DFT results

[HSE06@PBE] cubic lanthanum(III) oxide: theoretical band gap = 5.14 eV; vs observed: La2O3 (C-form, Ia-3): optical gap 5.6 eV (film, onset of strong absorption, UV absorption edge)
[r²SCAN] Li12Au4SO11 in Amm2, +0.75% uniaxial strain along [010]: theoretical band gap = 1.78 eV
[r²SCAN] lead monoxide, atomically thin sheet: theoretical band gap = 2.77 eV
[GW (G₀W₀@PBE)] cubic perovskite caesium lead iodide: theoretical band gap = 2.07 eV
[PW91] MoW2TaN4 in No. 156, (0001) biaxial strain, ε = -1.2%: theoretical band gap = 0.00 eV
[PBEsol] AuAlTe2 in P3m1, -3.6% biaxial strain in the (0001) plane: theoretical band gap = 0.00 eV
[HSE06] gallium(III) chloride, atomically thin sheet: theoretical band gap = 5.54 eV
[HSE06@PBE] Ga4SeS3 in P3m1, +1.6% biaxial strain in the (0001) plane: theoretical band gap = 1.75 eV
[B3LYP] HgPb3STe3 in Pmm2: theoretical band gap = 1.15 eV
[HSE06@PBE] rutile-type silicon dioxide, +6.75% [001]/[110] shear strain: theoretical band gap = 7.62 eV; vs observed: unstrained SiO2 (P42/mnm): optical gap 8.75 eV (single crystal, 290 K, optical absorption threshold)
[PBE] Ga5InAs5Sb in No. 156, (0001) biaxial strain, ε = -1.2%: theoretical band gap = 0.00 eV
[HSE06] wurtzite CdTe in P63mc: theoretical band gap = 1.64 eV; vs observed: CdTe (P63mc): band gap 1.47 eV (film, UV-Vis absorption)
[HSE06] GaAl2InO6 in No. 146: theoretical band gap = 4.97 eV
[HSE06@PBE] PbHfO3 in Pbam, -1% uniaxial strain along [010]: theoretical band gap = 3.79 eV; vs observed: unstrained PbHfO3 (perovskite, Pbam): band gap 3.4 eV (optical measurement)
[LDA] nickel disilicide in No. 225, +3% strain applied along the [001] axis: theoretical band gap = 0.00 eV
[LDA] scrutinyite (lead(IV) oxide) (remark: doubtful: it relaxed to a cell whose proportions differ from the given one's by over 8%): theoretical band gap = 0.04 eV; vs observed: PbO2 (β, P42/mnm): optical gap 1.7 eV
[optB86b-vdW] ScSi2TaO8 in No. 119: theoretical band gap = 3.57 eV
[PBE] RbTe2O6 in No. 227, using the CsTe2O6 cell parameters: theoretical band gap = 0.00 eV
[HSEsol] PZT 50/50 in No. 123: theoretical band gap = 2.78 eV
[PBE] ordered Ge0.125Si0.875 in No. 6: theoretical band gap = 0.34 eV
[rev-vdW-DF2] ReWS3Se, atomically thin sheet, in-plane uniaxial ε = -1.5%, ⊥ shortest lattice translation: theoretical band gap = 0.00 eV
[HSE03] MoRb4S4 in No. 215: theoretical band gap = 1.31 eV
[HSE06] ordered Sn0.75Ge0.25O in No. 8: theoretical band gap = 2.19 eV
[HSE06] cubic indium(III) arsenide in No. 216, +1.5% strain applied along the [111] axis: theoretical band gap = 0.30 eV; vs observed: unstrained InAs (zinc blende, F-43m): band gap 0.42 eV
[GW (G₀W₀@PBE)] w-boron nitride, (0001) biaxial strain, ε = +0.75%: theoretical band gap = 6.81 eV; vs observed: unstrained BN (hexagonal, P63/mmc): band gap 6.4 eV (approximate)
[r2SCAN+D3(BJ)] In2PI in No. 156, 4.5 GPa: theoretical band gap = 0.00 eV
[revPBE] In2SbBi in No. 99, 6 GPa: theoretical band gap = 0.00 eV
[PW91] Cs6OCl4 in No. 167, (0001) biaxial strain, ε = -1%: theoretical band gap = 2.12 eV
[PBEsol] SnPdAg2 in No. 6, (001) biaxial strain, ε = +2%: theoretical band gap = 0.00 eV
[rev-vdW-DF2] HfGe2SiO8 in No. 44, 4 GPa: theoretical band gap = 2.34 eV
[HSE06@PBE] InGa3O6 in Cm: theoretical band gap = 3.58 eV; vs observed: (In0.25Ga0.75)2O3 (alloy): band gap 4.55 eV (PLD film)
[B3LYP] stannic oxide in No. 180: theoretical band gap = 3.91 eV; vs observed: SnO2 (phase not stated): band gap 3.5 eV (approximate value, undoped n-type)